## Al₃ScC₃ (P6₃/mmc, #194), +1.5% (0001) biaxial strain
PBEsol results
remark: without LO-TO splitting
top zone-centre optical mode: 792 cm^-1

## PdPtTi₂Si₄ (Pm, #6), -2.4% (100) biaxial strain
revPBE results
D(E) averaged from about 0.2 eV below to about 0.2 eV above E_F: 0.461 states/eV per atom

## RhHfGe (P6̄2m, #189), -1.5% (101̄0) biaxial strain
PBEsol results
cell volume per atom: 15.8 A^3/atom

## fluorite CdF₂ (Fm3̄m, #225), under biaxial strain of +2.4% in the (111) plane, other dimensions fixed
LDA results
calculated E_g^dir: 3.178 eV
experiment: unstrained CdF2 (Fm-3m): smallest direct gap 8.7 eV

## CsCl-type RuSi (Pm-3m), +3% biaxial strain in the (110) plane, other dimensions held
r²SCAN results
D(E) averaged from about 0.2 eV below to about 0.2 eV above E_F: 0.122 states/eV per atom
strain energy E_s: 39.53 meV/atom
average in-plane stress (tensile positive): 15.96 GPa

## MnN (Fm3̄m, #225)
PBEsol results
remark: doubtful
electron spin polarization in an energy window around E_F: -9.31 %
relative energy vs. the sphalerite-type polymorph: 93.28 meV/atom

## AlGa₂As₃ (P3m1, #156), in the Ga₂AlP₃ lattice
PBE results
average electron effective mass: 0.34 m₀

## Ga₄NPAs₂ (R3m, #160)
r²SCAN results
mass per unit volume: 5.120 g/cc
average nearest-neighbor distance: 2.242 angstrom
a: 3.787 angstrom
cell length c: 37.10 angstrom
mean first-shell distance ⟨R⟩ for the Ga site: 2.309 angstrom

## SnZrPb₂O₆ (P4/mmm, #123)
AM05 results
average electron effective mass: 0.31 m₀

## WMoScCsO₈ (P3m1, #156)
RPBE results
cell volume per atom: 22.9 A^3/atom

## SnCuAg₂ (Pmm2, #25), under biaxial strain of +2% in the (001) plane, other dimensions fixed
PBE results
remark: doubtful: the k-mesh, or the interpolation on it, may be too coarse
D(E) averaged from about 0.2 eV below to about 0.2 eV above E_F: 0.275 states/eV per atom

## AlNiTi (Amm2, #38), uniaxial strain ε = +3% along [010]
MEAM (force field) results
cell volume per atom: 14.2 A^3/atom